Computed values

Compound; Space group; System; Functional; Result; measured
Hg2AuSe2F; C2; -; r2SCAN+D4; magnetization M 0.00 μ_B/atom; -
ZnAs2O4; P42/mbc; -; DFT (r2SCAN); volume 14.3 Å^3/atom; ZnAs2O4 (P21/c): volume 14.33 Å³/atom (diffraction)
CoTa2O6; C2/c; -; r2SCAN+U; volume 11.8 Å^3/atom; CoTa2O6 (P42/mnm): volume 11.43 Å³/atom (diffraction)
K2PtBr4; P4/mmm; -; DFT (r2SCAN); volume 34.0 Å^3/atom; -
NaTi2O4; P1; -; r2SCAN+U; magnetization M 0.14 μ_B/atom; -
La2SnBr2; R-3m; -; r2SCAN+rVV10; computed E_gap 0.37 eV; -
Na2MgCl4; Pbam; ion: Na, by: vacancy, directions: 1; a learned potential (on structures that it relaxed and DFT didn't); Na vacancy migration barrier along the lowest-energy path (machine-learning potential) 0.19 eV; -
otavite (CdCO3); R-3c; -; r2SCAN+rVV10; magnetization M 0.00 μ_B/atom; -
CaICl; C2/m; -; r2SCAN+rVV10; formation enthalpy -2.31 eV/atom; -
BaB2O4; P21/c; -; DFT (r2SCAN); high-frequency dielectric constant ε∞ (r2SCAN) 2.91; -
NiAs-type VP; P63/mmc; -; DFT (r2SCAN); volume 14.0 Å^3/atom; volume 13.62 Å³/atom (diffraction)
Co4H; P-3m1; -; DFT (r2SCAN); volume 8.9 Å^3/atom; -
AgCrS2; R-3m; -; DFT (r2SCAN); "magnetization 0.00 T; E(lowest non-FM order) − E(FM) -4 meV per magnetic atom"; -
half-Heusler LiMgAs; -; -; an optimally tuned hybrid (PBE-based); "tuned short-range Hartree–Fock exchange fraction 31.6 %; WF spread Ω for the orbital used to tune the hybrid 3.05 Å²"; -
CsFeF3; P-1; -; r2SCAN+U; formation enthalpy -2.75 eV/atom; -
alpha-BiI; -; -; HSE06+D3; computed E_gap 1.08 eV; band gap 0.17 eV (roughly, a direct gap, at 80 K, by angle-resolved photoemission, on a single crystal)